Formula, Symmetry, System, Functional, Volume [Å³/atom], experiment
Ga₃InP₂Sb₂, "Pm, No. 6", uniaxial strain ε = -3% along [100], r2SCAN+SOC, 25.1, -
hafnium nitride bromide, "P4/nmm, No. 129", -, rVV10+U, 19.6, HfNBr (Pmmn): volume 21.12 Å³/atom (diffraction)
Hg3SSe2, Cmc21, -, DFT-r2SCAN, 28.4, -
Zn₃CdMg₂S₆, "P3m1, No. 156", -, MACE-MPA-0 (machine-learned potential), 17.7, -
HgCdSTe, P3m1, -, DFT-PBEsol, 29.5, -
AuAgRh₂Hf₈, "I4/mmm, No. 139", -, r2SCAN+SOC, 19.5, -
double perovskite strontium aluminum tantalate, "Fm-3m, No. 225", -, vdW-DF2, 12.6, -
hcp elemental gallium, -, -, AM05, 17.9, "Ga (Cmcm): volume 18.63 Å³/atom (220 K, diffraction)"